Calculated properties

| Formula | Symmetry | Case | Theory | Remark | Result | experimental value |
|---|---|---|---|---|---|---|
| CuTe | F-43m | - | DFT-r2SCAN | - | C44 13.67 GPa; Voigt-Reuss-Hill Poisson ratio ν_VRH 0.437; isotropic aggregate VP 3.390 km/s; vt (polycrystal) 1.135 km/s; Debye temperature derived from elastic moduli 131.6 K | - |
| B1 FeO | - | - | DFT-PBE | - | C44 35.37 GPa; largest atomic spin magnetic moment 3.618 μB | C44 45.9 GPa (cubic, single crystal, nonstoichiometric wüstite, zero-pressure value of linear fit below 4.7 GPa, GHz ultrasonic interferometry), ordered moment 4.03 μB (for Fe, for the composition Fe₀.₉₉O, at 8 K, by neutron diffraction, on a powder) |
| tetragonal AlFS2Sn | No. 123 | - | PET-MAD-S 1.6 (machine-learned potential) | - | C44 53.23 GPa | - |
| SnSi3 | R-3m | on the lattice of GeSi3 | DFT (LDA) | - | C44 34.59 GPa; Voigt-Reuss-Hill Poisson ratio ν_VRH 0.356; isotropic aggregate VP 6.535 km/s; vt (polycrystal) 3.093 km/s; Debye temperature derived from elastic moduli 379.7 K | - |
| hexagonal Ge2Ir3SiTa3 | No. 174 | - | MACE-MPA-0 (machine-learned potential) | - | C44 102.2 GPa | - |
| InBNAs | P-6m2 | - | PBE+D3(BJ) | doubtful | C44 4.66 GPa; Voigt-Reuss-Hill Poisson ratio ν_VRH 0.301 | - |
| tetragonal FeMn2Ni | No. 123 | - | SevenNet-l3i5 (machine-learned potential) | not the ground state; doubtful: it relaxed to a cell whose proportions differ from the given one's by over 8% | C44 162.3 GPa; Voigt-Reuss-Hill Poisson ratio ν_VRH 0.435; isotropic aggregate VP 7.608 km/s; vt (polycrystal) 2.572 km/s; Debye temperature derived from elastic moduli 393.9 K | - |
| Ni2Si5 | P4/mmm | - | MACE-MPA-0 (machine-learned potential) | - | C44 52.30 GPa; Voigt-Reuss-Hill Poisson ratio ν_VRH 0.314; isotropic aggregate VP 6.664 km/s; vt (polycrystal) 3.467 km/s; Debye temperature derived from elastic moduli 484.2 K | - |
| fluorite-type AuGa2 | - | - | DFT-PBEsol | - | C44 26.04 GPa; Voigt-Reuss-Hill Poisson ratio ν_VRH 0.399; isotropic aggregate VP 3.356 km/s; vt (polycrystal) 1.374 km/s; Debye temperature derived from elastic moduli 174.2 K | Debye temperature 140 K (from 197Au recoil-free fraction, Mössbauer recoil-free fraction) |
| rhombohedral BaClPSn | No. 160 | - | PET-OMat-S (machine-learned potential) | - | C44 3.47 GPa | - |
| rutile F2Zn | No. 136 | - | SevenNet-l3i5 (machine-learned potential) | - | C44 30.89 GPa; Voigt-Reuss-Hill Poisson ratio ν_VRH 0.349; isotropic aggregate VP 5.486 km/s; vt (polycrystal) 2.640 km/s; Debye temperature derived from elastic moduli 383.5 K | C44 39.5 GPa, Poisson's ratio 0.334 (rutile, 296 K, Hill average from single-crystal elastic constants, ultrasonic pulse), longitudinal speed of sound 5.643 km/s (rutile, 296 K, isotropic Hill average from single-crystal elastic constants, ultrasonic pulse), transverse speed of sound 2.818 km/s (rutile, 298 K, Hill average of single-crystal constants, ultrasonic pulse), Debye temperature 280 K (effective value from Lamb-Mössbauer factor, 67Zn Mössbauer recoil-free fraction) |
| Pd | Fm-3m | - | DFT-PBE | - | C44 64.26 GPa; Voigt-Reuss-Hill Poisson ratio ν_VRH 0.382; isotropic aggregate VP 4.442 km/s; vt (polycrystal) 1.944 km/s; Debye temperature derived from elastic moduli 263.4 K | C44 71.2 GPa (0 K, low-temperature limit), Poisson's ratio 0.393 (polycrystal, 291 K, pure, cast), longitudinal speed of sound 4540 m/s (fcc, 293 K), transverse speed of sound 1932 m/s (polycrystal, 293 K), Debye temperature 275 K (fcc, 298 K, calorimetric) |
| cubic CsSnBr3 | Pm-3m | - | DFT-r2SCAN | - | C44 5.83 GPa; Voigt-Reuss-Hill Poisson ratio ν_VRH 0.299; isotropic aggregate VP 2.923 km/s; vt (polycrystal) 1.564 km/s; Debye temperature derived from elastic moduli 152.8 K | - |
| hexagonal AgMo | No. 187 | - | SevenNet-l3i5 (machine-learned potential) | - | C44 32.98 GPa; Voigt-Reuss-Hill Poisson ratio ν_VRH 0.405; isotropic aggregate VP 4.652 km/s; vt (polycrystal) 1.861 km/s; Debye temperature derived from elastic moduli 245.9 K | - |
| tetragonal ordered Ba0.5Ca0.5SnO3 | No. 123 | - | rigid-ion Morse (force field) | - | C44 82.63 GPa; Voigt-Reuss-Hill Poisson ratio ν_VRH 0.259; isotropic aggregate VP 6.615 km/s; vt (polycrystal) 3.773 km/s; Debye temperature derived from elastic moduli 524.6 K | - |
| trigonal N3Sc2Y | No. 164 | - | SevenNet-0 (machine-learned potential) | - | C44 107.1 GPa; Voigt-Reuss-Hill Poisson ratio ν_VRH 0.268; isotropic aggregate VP 8.219 km/s; vt (polycrystal) 4.628 km/s; Debye temperature derived from elastic moduli 658.2 K | - |
| cubic Au | No. 225 | - | revPBE | - | C44 24.79 GPa; Voigt-Reuss-Hill Poisson ratio ν_VRH 0.433; isotropic aggregate VP 2.901 km/s; vt (polycrystal) 0.995 km/s; Debye temperature derived from elastic moduli 127.3 K | C44 42 GPa (fcc), Poisson's ratio 0.42, longitudinal speed of sound 3.24 km/s (approximate), transverse speed of sound 1.2 km/s (polycrystal, 295 K), Debye temperature 170 K (fcc, 298 K) |
| wurtzite ZnTe | P63mc | - | PET-MAD-S 1.6 (machine-learned potential) | - | C44 20.00 GPa | - |
| wurtzite InN | P63mc | - | DFT-PBE | doubtful | C44 46.52 GPa; Voigt-Reuss-Hill Poisson ratio ν_VRH 0.314; Vickers hardness predicted by an empirical model 7.947 GPa; isotropic aggregate VP 5.385 km/s; vt (polycrystal) 2.803 km/s; Debye temperature derived from elastic moduli 370.8 K | Vickers hardness 11.2 GPa, Debye temperature 660 K (298 K); InN (P63mc): C44 55 GPa (film, grazing-incidence inelastic x-ray scattering) |
| tetragonal AlLa2O6V | No. 123 | - | MACE-MPA-0 (machine-learned potential) | - | C44 84.21 GPa | - |
| tetragonal ordered InSb0.5As0.5 | No. 115 | - | DFT-PBEsol | - | C44 29.33 GPa; Voigt-Reuss-Hill Poisson ratio ν_VRH 0.300; Vickers hardness predicted by an empirical model 3.385 GPa; isotropic aggregate VP 3.726 km/s; vt (polycrystal) 1.993 km/s; Debye temperature derived from elastic moduli 210.2 K | - |
| tetragonal Co2FeNi | No. 123 | - | EAM (force field) | - | C44 104.9 GPa; Voigt-Reuss-Hill Poisson ratio ν_VRH 0.342; isotropic aggregate VP 5.251 km/s; vt (polycrystal) 2.576 km/s; Debye temperature derived from elastic moduli 385.0 K | - |
| Ba2ZrPbO6 | P4/mmm | - | MACE-MPA-0 (machine-learned potential) | - | C44 60.08 GPa | - |
| tetragonal HfMoN | No. 119 | - | PET-OMAD-S (machine-learned potential) | - | C44 94.08 GPa; Voigt-Reuss-Hill Poisson ratio ν_VRH 0.304; isotropic aggregate VP 5.347 km/s; vt (polycrystal) 2.837 km/s; Debye temperature derived from elastic moduli 399.8 K | - |
| In2CO | P3m1 | - | SevenNet-0 (machine-learned potential) | - | C44 35.74 GPa; Voigt-Reuss-Hill Poisson ratio ν_VRH 0.349; isotropic aggregate VP 4.990 km/s; vt (polycrystal) 2.403 km/s; Debye temperature derived from elastic moduli 313.2 K | - |
| HgSiNSb | P3m1 | - | MACE-MPA-0 (machine-learned potential) | - | C44 3.69 GPa; Voigt-Reuss-Hill Poisson ratio ν_VRH 0.415; isotropic aggregate VP 3.384 km/s; vt (polycrystal) 1.292 km/s; Debye temperature derived from elastic moduli 155.9 K | - |
| rhombohedral Co3IrSi4 | No. 146 | - | MACE-MPA-0 (machine-learned potential) | - | C44 116.5 GPa; Voigt-Reuss-Hill Poisson ratio ν_VRH 0.301; isotropic aggregate VP 6.821 km/s; vt (polycrystal) 3.639 km/s; Debye temperature derived from elastic moduli 536.7 K | - |
| bcc Na | - | - | PBE+D3(BJ) | - | C44 7.16 GPa; Voigt-Reuss-Hill Poisson ratio ν_VRH 0.330 | C44 4.2 GPa (bcc), Poisson's ratio 0.315 (bcc, 90 K) |
| tetragonal CNNi8 | No. 123 | - | MACE-MPA-0 (machine-learned potential) | - | C44 61.66 GPa | - |
| rhombohedral N7NbTi4Zr2 | No. 166 | - | PET-OMAD-S (machine-learned potential) | - | C44 189.3 GPa; Voigt-Reuss-Hill Poisson ratio ν_VRH 0.265; isotropic aggregate VP 8.258 km/s; vt (polycrystal) 4.673 km/s; Debye temperature derived from elastic moduli 714.2 K | - |
| tetragonal O6SnSr2Zr | No. 123 | - | SevenNet-l3i5 (machine-learned potential) | - | C44 74.15 GPa | - |
| rhombohedral ordered NaTa0.5Nb0.5O3 | No. 146 | - | SevenNet-l3i5 (machine-learned potential) | - | C44 41.59 GPa | - |